Computed values

With r2SCAN meta-GGA, we obtain for Ag7Tl in No. 225 a volume per atom of 18.2 Å3/atom. Calculations on AlSc3Te6 in No. 148 with r2SCAN meta-GGA yield a volume per atom of 29.2 Å3/atom. With r2SCAN meta-GGA, we obtain for Ba2HfO6Ta in No. 123 a volume per atom of 14.1 Å3/atom. With DFT (PBEsol), we obtain for CrMn2Pt in No. 225 (remark: doubtful) a volume per atom of 13.1 Å3/atom. With r2SCAN meta-GGA, we obtain for Al2As5B2In in No. 1 (Cm ordered phase, 37% dissimilar pairs) a volume per atom of 19.8 Å3/atom. With PET-MAD-S 1.6 (machine-learned potential), we obtain for Cu3Sn in No. 194 ((11-20) plane strained biaxially by -2.4%) a volume per atom of 13.8 Å3/atom. Measurements on unstrained Cu3Sn (Cmcm) find a volume of 14.29 Å³/atom (293 K, diffraction). Calculations on C5Nb2Ta2Ti in No. 160 with r2SCAN meta-GGA yield a volume per atom of 11.0 Å3/atom. With DFT (PBEsol), we obtain for F3Lu in No. 221 (+2.4% uniaxial deformation along [001]) a volume per atom of 19.8 Å3/atom. Calculations on Cu3Au-type Pt3V with HSE06 hybrid DFT yield a volume per atom of 14.9 Å3/atom. In the lab, Pt3V (Pm-3m) shows a volume of 14.59 Å³/atom (diffraction). With optPBE-vdW, we obtain for As2Ge3Sb in No. 12 ((001) plane strained biaxially by -1.5%) a volume per atom of 25.8 Å3/atom. Calculations on LuRbTe2 in No. 194 with CAM-B3LYP+SOC yield a volume per atom of 37.0 Å3/atom. Calculations on BiMnO4 in No. 141 (moments aligned in the same direction) with DFT-LDA yield a volume per atom of 13.6 Å3/atom. With r2SCAN meta-GGA, we obtain for ClF3Ti in No. 221 a volume per atom of 12.5 Å3/atom. With HSE06 hybrid DFT, we obtain for Al2S3 in No. 109 a volume per atom of 24.0 Å3/atom. With r2SCAN meta-GGA, we obtain for TaV2 in No. 65 (-0.8% uniaxial deformation along [100]) a volume per atom of 15.0 Å3/atom. Experiment gives unstrained TaV2 (Fd-3m) a volume of 15.29 Å³/atom (diffraction). With DFT (PBEsol), we obtain for Al3InN2P2 in No. 156 a volume per atom of 16.0 Å3/atom.